crystal, symmetry, system, measured, method, remark, result
trigonal ZnCd5S5Te, "P3m1, no. 156", -, -, r2SCAN, -, lowest zone-centre optic mode frequency (negative when imaginary) 20.50 1/cm
monoclinic In3PAsSb, "Pm, no. 6", uniaxial strain ε = -3.6% along [100], -, PET-MAD-S 1.6+D3(BJ) (machine-learned potential), -, E_strained − E_unstrained 7.751 meV/atom; stress along the uniaxial loading direction (positive for tension) -2.349 GPa
trigonal Ni2Mo3Nb4, "P-3m1, no. 164", uniaxial strain ε = -2.25% along [1-100], -, OFR2, -, D(E) averaged from about 0.2 eV below to about 0.2 eV above EF 1.077 states/eV per atom
tetragonal Ga2AgNiZn4, "P4/mmm, no. 123", -, -, SevenNet-l3i5 (machine-learned potential), -, atomic volume 15.3 Å³/atom
GdGaO3, Pm-3m, -, -, PBEsol, -, mass density 8.272 g/cm³; mean nearest-neighbour distance 2.061 Å; lattice constant a 3.807 Å; average distance from the Gd site to its 12 nearest neighbors 2.692 Å
rhombohedral BiLi, "R-3m, no. 166", -, "BiLi (tetragonal, P4/mmm): density 7.43 g/cm³ (X-ray)", r2SCAN, -, mass density 7.476 g/cm³; mean nearest-neighbour distance 3.056 Å; lattice constant a 3.460 Å; length of lattice vector c 13.88 Å; minimum nearest-neighbour distance for Bi 3.056 Å
MgIn2SiN4, I-42m, -, -, TASK, -, calculated bandgap energy 2.27 eV
tetragonal Pd8Cr, "I4/mmm, no. 139", ferromagnetic order, -, LDA, -, D(E) averaged from about 0.4 eV below to about 0.4 eV above EF 1.380 states/eV per atom; spin polarization near EF 34.03 %; largest atomic spin magnetic moment 2.453 μB
triclinic C27H20OS2, "P-1, no. 2", -, -, M06-HF, -, calculated lowest direct bandgap 7.111 eV
cubic CO, "F-43m, no. 216", -, -, optPBE-vdW, -, formation enthalpy 2.05 eV atom⁻¹
hexagonal In3Co3Ni2, "P-62m, no. 189", -, -, PET-OMat-S (machine-learned potential), -, lowest zone-centre optic mode frequency (negative when imaginary) 62.45 1/cm
Nb4MnRu, Pmmn, -, -, PBEsol, -, formation enthalpy -0.13 eV atom⁻¹
tetragonal Al3Co4Ge, "P4/mmm, no. 123", pressurized to 10 GPa, -, LDA, -, D(E) averaged from about 0.2 eV below to about 0.2 eV above EF 0.704 states/eV per atom; spin polarization near EF 5.48 %; largest atomic spin magnetic moment 0.261 μB
open-framework Si (Si24), "Cmcm, no. 63", -, "Si (Fd-3m): volume 20.02 Å³/atom (298 K, diffraction)", LAK, -, atomic volume 21.8 Å³/atom
orthorhombic Al2In3N4As, "Imm2, no. 44", (001) in-plane biaxial strain of +1.6%, -, WC, -, calculated bandgap energy 0.00 eV
rhombohedral Pb2Se3, "R-3c, no. 167", (0001) in-plane biaxial strain of -1%, -, r2SCAN+rVV10, -, strain perpendicular to the (0001) plane 1.294 %
Sc6RuSe2, P-62m, -, -, r2SCAN, -, lattice constant a 7.448 Å; length of lattice vector c 3.768 Å; mass density 4.851 g/cm³; mean nearest-neighbour distance 2.792 Å; shortest center-to-vertex distance in the Ru coordination polyhedron 2.635 Å; maximum distance from Ru to its first-shell neighbors 2.635 Å
beta-acetonitrile (C2H3N), -, pressurized to 6 GPa, -, HSE06+D3, -, maximum distance from N to its first-shell neighbors 1.153 Å; relative volume change -23.87 %
tetragonal AlIr6Co, "P4/mmm, no. 123", -, -, r2SCAN, doubtful: it includes the strain energy of another functional's geometry, formation enthalpy -0.19 eV atom⁻¹
rhombohedral CoIrZr2, "R-3m, no. 166", +2.25% [110]/[001] shear strain, -, r2SCAN, -, magnetic moment 0.00 μB per atom
rhombohedral Al2Co3Ti2, "R3m, no. 160", -, -, r2SCAN, -, formation enthalpy -0.07 eV atom⁻¹
MoSiC2, P-4m2, -, -, r2SCAN, without LO-TO splitting, highest-frequency Γ mode without LO–TO splitting 708 1/cm
orthorhombic MnPtY, "Pmma, no. 51", -, -, PBEsol, not the ground state, bulk modulus 115 GPa
ScIn3N4, Pm-3m, -, -, r2SCAN, -, bulk modulus 191 GPa